compound, space group, system, measured, theory, remark, result
Co5Pd, P-6m2, -, -, GGA-PBEsol, -, magnetization M 1.41 μB/atom
VPdPt, Pmmm, "(1,1) superlattice", -, GGA-PBEsol, -, cell volume per atom 14.0 Å³/atom
BaSrCd2Bi2H2, P4mm, "(1,1) superlattice", -, M08-SO, -, computed energy gap 2.63 eV
Ni3Pd3Cd2, P-6m2, "(1,1) superlattice", -, r²SCAN, -, cell volume per atom 14.6 Å³/atom
Cr3Si-type V3Pt, -, -, volume = 13.95 Å³/atom (diffraction), GAM, -, cell volume per atom 13.9 Å³/atom
Mg3Cd3S2Te4, Cm, -, -, PET-OMat-S (machine-learned potential), -, cell volume per atom 31.2 Å³/atom
Ba2CaMgPb2, Pmc21, "(1,1) superlattice", -, PET-OMAD-S (machine-learned potential), -, cell volume per atom 35.0 Å³/atom
Pd2Te, P63/mmc, -, -, PET-MAD-S 1.6 (machine-learned potential), -, K0 112 GPa
Ru3Co2Ni, P3m1, -, -, DFT-LDA, doubtful: it includes the strain energy of another functional's geometry, formation energy per atom 0.11 eV/atom
ZrNbC, P-3m1, "(2,2) superlattice", -, PBEsol+SOC, -, computed energy gap 0.00 eV
Cd2TaN3, Cmc21, -, -, GGA-PBEsol, -, conduction-band effective mass 0.55 m₀
V4InGaC2, P-6m2, "(1,1) superlattice", -, SCAN, -, "near-Fermi-level density of states (DOS, window half-width ≈ 0.4 eV) 0.611 states/eV per atom"
Pt6SnPb, Fm-3m, 1 + 1 superlattice, -, LAK, -, "near-Fermi-level density of states (DOS, window half-width ≈ 0.4 eV) 0.338 states/eV per atom"
L10 titanium monoaluminide, -, -, "TiAl (γ, P4/mmm): shear modulus = 70.1 GPa, Young's modulus = 170 GPa (298 K, approximate)", BLYP, -, "near-Fermi-level density of states (DOS, window half-width ≈ 0.4 eV) 0.931 states/eV per atom; arithmetic mean of the Voigt and Reuss shear moduli 59.64 GPa; E_Hill 150.0 GPa; elastic tensor component C11 172.4 GPa; elastic tensor component C12 62.24 GPa; elastic tensor component C13 75.79 GPa"
Ni2C, P63/mmc, -, -, DFT-LDA, -, "near-Fermi-level density of states (DOS, window half-width ≈ 0.4 eV) 0.269 states/eV per atom"
Ti2Cu5Ni5, Pmmm, "(1,1) superlattice", -, HSE, -, formation energy per atom -0.09 eV/atom
Hf2Sn2S7Te, Cm, -, -, r2SCAN+D3(BJ), -, ρ_calc 5.429 g/cm3; mean nearest-neighbour distance 2.558 Å; cell parameter a 25.34 Å; unit-cell edge length b 3.639 Å; length of lattice vector c 6.482 Å; conventional unit cell angle β 104.4 degrees
CsKNbVN4, F-43m, "(1,1) superlattice", -, SCAN, -, conduction-band effective mass 0.34 m₀
Ba3STe2, P-3m1, -, -, PET-OMAD-S (machine-learned potential), -, formation energy per atom -1.85 eV/atom
BaAuP, I-4m2, -, -, HSE12s, -, computed energy gap 0.00 eV
Ti6SnPb, F4132, "(2,2) superlattice", -, r2SCAN+rVV10, -, "near-Fermi-level density of states (DOS, window half-width ≈ 0.4 eV) 1.303 states/eV per atom"
Zn2Cd2SSeTe2, P-4, 2 + 2 superlattice, -, r²SCAN, doubtful, hole effective mass mh* harmonically averaged over directions 0.276 m₀
In4HgSeTe2, P2/m, -, -, BEEF-vdW, -, computed energy gap 0.00 eV
W4BC, P2/c, "(1,1) superlattice", -, r²SCAN, -, ρ_calc 16.45 g/cm3; mean nearest-neighbour distance 2.123 Å; cell parameter a 4.723 Å; unit-cell edge length b 6.123 Å; length of lattice vector c 5.295 Å; conventional unit cell angle β 90.03 degrees